Calculations on In3AuZr4 [P4/mmm] with PBEsol yield a volume of 20.7 Å³/atom.
Calculations on silica [P6_222] with PBEsol yield a volume of 13.9 Å³/atom. When it is measured, the volume is 13.23 Å³/atom (diffraction).